Within SOGGA, the RbLiSnF6 (11-20) surface in P312 (d_slab = 8.1 Å) is found to have an electron affinity (EA) of 4.28 eV.
tausonite (strontium titanium oxide) was studied in HSE, where its VRH shear modulus G equals 124.6 GPa, its VRH Young's modulus equals 307.6 GPa, its stiffness matrix element C11 equals 356.0 GPa, its stiffness matrix element C12 equals 111.2 GPa, its stiffness matrix element C44 equals 126.1 GPa and its Poisson's ratio (Hill) equals 0.234. In experiments on SrTiO3 (Pm-3m), the shear modulus is 112.8 GPa (pulse-echo ultrasonics at ambient conditions), the Young's modulus is 267 GPa, the C11 is 315 GPa (cubic perovskite, single crystal, 300 K, resonant ultrasound spectroscopy), the C12 is 103 GPa (cubic, single crystal, 298 K, adiabatic), the C44 is 123.6 GPa (cubic, single crystal) and the Poisson's ratio is 0.226 (perovskite, cubic, 298 K, Hill average of single-crystal constants, ultrasonic pulse).
Within vdW-DF2, a neutral missing Ag atom (site 1 of 3) in Ba2Ag4Zn3Ga in P-4m2 (supercell size: 30 atoms) is found to have a N(E) within ~0.4 eV of EF of 0.551 states/eV per atom.
Within MACE-MPA-0 (machine-learned potential), ordered Hf0.25Ti0.75ZrO in P3m1 is found to have a stiffness matrix element C44 of 78.61 GPa, a maximum zone-centre vibrational frequency of the computational cell of 362.7 cm⁻¹, an E_mix (ref. HfZrO and TiZrO, both P3m1) of -1.020 meV/atom, a Poisson's ratio (Hill) of 0.318, a vL (polycrystal) of 6.360 km s⁻¹ and a transverse elastic wave velocity in the polycrystal of 3.283 km s⁻¹.
Within r²SCAN, the Ta3C2 (10-11) surface in R-3c (d_slab = 4.5 Å) is found to have a mean distance to the closest neighbouring atom of 2.072 Å, a z_max − z_min of the slab's atomic positions of 3.240 Å and a minimum atomic pair distance r_min of 2.043 Å.
ScS in P63/mmc was studied in GGA-PBEsol, where its ΔEf equals -2.04 eV/atom. When ScS (NaCl type, Fm-3m) is measured, the formation enthalpy is -413 kJ/mol (298 K).
Within r²SCAN, a Ga atom occupying a Hg lattice site in ordered Hg0.25Zn0.75Te in Pmn21 (1 in every 4 substituted) (remark: doubtful: the k-mesh, or the interpolation on it, may be too coarse) is found to have an average distance from the dopant site to its 4 nearest neighbors of 2.781 Å.
Within r2SCAN+D4, B substituting for Zn in BeZnTe2 in I-42d (1 in 8) (remark: doubtful) is found to have a total magnetic moment per cell of 0.111 Bohr magnetons and a maximum site-projected spin moment of 0.039 Bohr magnetons.
Within r²SCAN, Rb2CdSnCl6 in R-3 is found to have an atomic volume of 30.4 Å^3/atom.
Neutral interstitial Al in HfCrAlC in P-6m2 (supercell size: 32 atoms) was studied in GGA-PBEsol (remark: doubtful), where its total magnetic moment per cell equals 9.429 Bohr magnetons.
Within HSE, a 2D slab of In4S5Br (pair in the far arrangement) (remark: doubtful: it includes the strain energy of another functional's geometry) is found to have an E_int of the pair (< 0 for attraction) of -0.162 eV.
Within PBEsol+D3, a thin (110)-oriented layer of ordered InP0.5Sb0.5 (around 9 Å in thickness) is found to have an E_vac − E_VBM of 4.83 eV.